Calculated properties

| Compound | Space group | System | Method | Remark | Mean atomic volume [Å³ per atom] | experiment |
|---|---|---|---|---|---|---|
| AlNbSb2Cl2 | P2/m, no. 10 | - | PBE+D3(BJ) | - | 23.1 | - |
| rock-salt titanium nitride | Fm-3m, no. 225 | at 12 GPa | revPBE | - | 9.3 | TiN (Fm-3m) at ambient pressure: volume 9.51 Å³/atom (diffraction) |
| In2Ga5N7 | I-4m2, no. 119 | +1.6% equibiaxial strain in (001) | PBEsol | - | 12.6 | - |
| TlGaBi2 | P4/mmm, no. 123 | -1.6% [100] uniaxial strain | PET-OMat-S (machine-learned potential) | - | 29.5 | - |
| sodium lanthanum titanate | I-42m, no. 121 | +2.4% equibiaxial strain in (001) | MS2 | - | 11.9 | - |
| lutetium tantalate | Pmn2_1, no. 31 | - | PBEsol | - | 21.0 | LuTaO4 (P2/c): volume 11.92 Å³/atom (diffraction) |
| TiNi15Al4 | P4/mmm | - | PET-OMat-S (machine-learned potential) | - | 11.3 | - |
| CdHg5S6 | Pm | -2.25% biaxial strain in the (001) plane | Stillinger-Weber (force field) | - | 24.4 | - |
| B20 RuGe | - | +1% equibiaxial strain in (111) | SevenNet-0 (machine-learned potential) | - | 14.8 | - |
| Ag2BiSbO6 | R3, no. 146 | - | MACE-MPA-0 (machine-learned potential) | doubtful: it relaxed to a cell whose proportions differ from the given one's by over 8% | 14.9 | - |
| lutetium oxide | Ia-3, no. 206 | - | PET-MAD-S 1.6 (machine-learned potential) | - | 13.8 | volume 14.04 Å³/atom (diffraction) |
| antiperovskite Sr3NBi | - | - | PBEsol | - | 27.8 | - |
| defect chalcopyrite HgGa2Se4 | I-4 | -1% biaxial strain in the (110) plane | PBEsol | - | 25.1 | - |
| TaHfWC3 | Imm2, no. 44 | - | MACE-MPA-0 (machine-learned potential) | - | 11.3 | - |
| YSc2N3 | Cmcm, no. 63 | - | PET-OMat-S (machine-learned potential) | - | 14.8 | - |
| NbSiC2 | R3m | - | PBE | - | 12.4 | - |
| Nb2Ti3N5 | I4/mmm, no. 139 | +3% [100] uniaxial strain | LDA | - | 9.8 | - |
| Ba2Sn2Se3Te3 | Cm | - | MACE-MPA-0 (machine-learned potential) | doubtful: it relaxed to a cell whose proportions differ from the given one's by over 8% | 36.1 | - |
| Ti3VSi2Ge2 | Pmmm, no. 47 | -0.8% equibiaxial strain in (001) | PBE | - | 14.9 | - |
| GeSiCSn | Pmm2 | at 12 GPa | PET-MAD-S 1.6 (machine-learned potential) | - | 16.3 | - |
| K2Au4CdS4 | Ibam, no. 72 | - | PBE | - | 26.0 | volume 24.60 Å³/atom (diffraction) |
| InGa2AlO6 | R3 | R3 order with 54% unlike pairs | PET-OMAD-S (machine-learned potential) | - | 10.1 | - |
| MgAgZnSb | F-43m, no. 216 | - | SevenNet-l3i5 (machine-learned potential) | - | 21.4 | - |
| Hf3Cu4Ge2 | P-62m | +3.6% uniaxial strain along [11-20] | PET-OMat-S (machine-learned potential) | - | 15.9 | - |